DFT results

Th2YO2Se3 (space group #139)
functional: r²SCAN
compression modulus: 89 GPa

Be2ZnSi3N6 (space group #5)
functional: r²SCAN
compression modulus: 231 GPa

Y2MnCoSn2 (space group P21/m)
functional: r²SCAN
compression modulus: 77 GPa

Cs2VO(SO4)2 (space group Cc)
functional: r2SCAN+U+rVV10
compression modulus: 41 GPa

Ag4K2Te3 (space group #12)
functional: r2SCAN+rVV10
compression modulus: 29 GPa

CaCO3 (space group P212121)
functional: r²SCAN
compression modulus: 103 GPa
experiment: CaCO3 (R-3c): bulk modulus = 67 GPa (powder, synchrotron X-ray diffraction to 1.75 GPa)

Cd2Cr2C (space group #164)
functional: r²SCAN
compression modulus: 101 GPa

RhFeO3 (space group #161)
functional: r2SCAN+U
compression modulus: 233 GPa